{"formula": "yttrium tantalate", "sg": "P2_1, #4", "experiment": "YTaO4 (P2/c): volume 12.22 Å³/atom (diffraction)", "xc": "MACE-MPA-0 (machine-learned potential)", "average volume per atom [Å³ per atom]": 12.3}
{"formula": "Al8As7Bi", "sg": "Pmm2, #25", "xc": "GFN1-xTB (tight binding)", "remark": "without LO-TO splitting", "highest optical phonon frequency at Γ [cm⁻¹]": 359}
{"formula": "W4S7Te", "sg": "P3m1, #156", "case": "+3% uniaxial deformation along [11-20]", "xc": "DFT (LDA)", "remark": "doubtful: the gap is so narrow that the bands may be crossed or inverted", "theoretical minimum vertical band gap [eV]": 0.840}
{"formula": "TiW", "sg": "Cmmm, #65", "xc": "DFT-PBE", "average volume per atom [Å³ per atom]": 16.2}